We ran DFT (PBE) on La$_2$RuCuSb$_4$ (space group #115) and found that its volume is 25.5 Å³ per atom.
When ordered Ta$_{0.5}$Nb$_{0.5}$Si (space group #166) (pressurized to 12 GPa) is calculated with DFT (r2SCAN), the volume is 15.8 Å³ per atom.
When Ag$_2$CuSn (space group #25) is calculated with DFT-LDA, the volume is 16.5 Å³ per atom.
We ran RPBE+SOC on Zn$_2$Bi (space group #191) and found that its volume is 23.4 Å³ per atom.
We ran DFT (PBE) on AgSb2Au (space group Cmmm) (at 4.5 GPa) and found that its volume is 22.4 Å³ per atom.
Measurements on IrSb3 (Im-3) find a volume of 24.73 Å³/atom (diffraction). We ran DFT (r2SCAN) on IrSb3 (space group Im-3) and found that its volume is 25.4 Å³ per atom.
When ordered Hg$_{0.8}$Zn$_{0.2}$Se (space group #160) is calculated with DFT (PBE), the volume is 29.5 Å³ per atom.
When SnGe3Te4 (space group R3m) is calculated with DFT (PBEsol), the volume is 27.8 Å³ per atom.
We ran rSCAN on Ta$_2$NbGe$_3$ (space group #164) and found that its volume is 18.0 Å³ per atom.
When ordered Mg$_{0.75}$Cd$_{0.25}$O (space group #221) (ε$_{biax}$ = +2% in the (110) plane) is calculated with PET-OMAD-S (machine-learned potential), the volume is 10.9 Å³ per atom.
We ran PET-OMAD-S (machine-learned potential) on ordered In$_{0.5}$Al$_{0.5}$N (space group #156) (ε$_{biax}$ = +0.5% in the (0001) plane) and found that its volume is 13.0 Å³ per atom.
When AlVN2H (space group P-6m2) (+1% biaxial strain in the (0001) plane) is calculated with DFT (PBEsol), the volume is 9.0 Å³ per atom.
When Rb$_2$MnSn$_2$O$_6$ (space group #20) is calculated with PBE+U, the volume is 20.5 Å³ per atom.
As measured, Mg3Sb2 (P-3m1) has a volume of 26.18 Å³/atom (diffraction). When alpha-Mg$_3$Sb$_2$ is calculated with PBEsol+D3(BJ), the volume is 24.5 Å³ per atom.
When ordered Ge$_{1.5}$Si$_{1.5}$N$_4$ (space group #5) (ε$_{biax}$ = +3% in the (100) plane) is calculated with PET-OMAD-S (machine-learned potential), the volume is 10.7 Å³ per atom.
We ran SevenNet-0 (machine-learned potential) on LiAgF$_2$ (space group #194) and found that its volume is 11.8 Å³ per atom.
We ran DFT (PBEsol) on BaLuO2I (space group Cmcm) and found that its volume is 23.9 Å³ per atom.
We ran Tersoff (force field) on ordered Ge$_{0.3}$Si$_{0.7}$ (space group #160) (ε$_{biax}$ = +2% in the (0001) plane) and found that its volume is 21.4 Å³ per atom.
When ordered Sn$_{0.5}$Si$_{0.5}$O$_2$ (space group #65) is calculated with DFT (PBE), the volume is 10.2 Å³ per atom.
When NbMoS$_4$ (space group #164) (ε$_{biax}$ = -0.8% in the (0001) plane) is calculated with GFN1-xTB (tight binding) (remark: doubtful: it relaxed to a cell whose proportions differ from the given one's by over 8%), the volume is 16.7 Å³ per atom.
When MgIn$_2$GeO$_6$ (space group #123) is calculated with MACE-MPA-0 (machine-learned potential), the volume is 11.3 Å³ per atom.
We ran DFT (r2SCAN) on Zn4TeSSe2 (space group P3m1) (+2% biaxial strain in the (0001) plane) and found that its volume is 24.0 Å³ per atom.
When Ge$_2$As$_2$Te$_5$ (space group #164) (ε$_{biax}$ = -3% in the (0001) plane) is calculated with DFT-LDA, the volume is 24.9 Å³ per atom.
We ran GFN1-xTB (tight binding) on zinc-blende Sn$_{0.5}$Ge$_{0.5}$ and found that its volume is 28.3 Å³ per atom.
In the lab, In2O3 (R-3c) shows a volume of 12.61 Å³/atom (diffraction). We ran MACE-MPA-0 (machine-learned potential) on corundum-type In2O3 (space group R-3c) and found that its volume is 13.2 Å³ per atom.
We ran DFT (PBE) on Ta$_3$MoSi$_4$ (space group #6) and found that its volume is 15.2 Å³ per atom.
We ran DFT (PBEsol) on Pb2Cd3S4Se (space group Imm2) (+0.75% biaxial strain in the (001) plane) and found that its volume is 29.2 Å³ per atom.
In the lab, PbSnO3 (Fd-3m) shows a volume of 15.39 Å³/atom (diffraction). We ran DFT (r2SCAN) on cubic perovskite PbSnO$_3$ and found that its volume is 13.5 Å³ per atom.
When La$_2$MoAl$_8$ (space group #123) is calculated with DFT (PBE), the volume is 21.2 Å³ per atom.
Experimentally, VC (Fm-3m) has a volume of 9.14 Å³/atom (diffraction). When WC-type VC is calculated with PET-OMat-S (machine-learned potential), the volume is 9.2 Å³ per atom.
Experiment gives SnO2 (P42/mnm) a volume of 11.91 Å³/atom (diffraction). We ran SevenNet-l3i5 (machine-learned potential) on SnO$_2$ (space group #137) and found that its volume is 11.9 Å³ per atom.
In experiments on Na2GeO3 (Cmc21), the volume is 13.78 Å³/atom (diffraction). When Na$_2$GeO$_3$ (space group #36) is calculated with DFT (PBEsol), the volume is 13.9 Å³ per atom.